Simulation summary

optB86b-vdW predicts that fcc cobalt metal has an elastic constant C12 of 190.2 GPa, an elastic constant C44 of 157.7 GPa and a largest spin moment on one atom of 1.588 μB. As measured, it has a C12 of 160 GPa (298 K) and a C44 of 92 GPa (298 K). As measured, Co (cubic close-packed (fcc), nanocrystalline, Fm-3m) has an ordered moment of 1.8 μB (film, 21.6 nm, for Co, 300 K, SQUID magnetometry).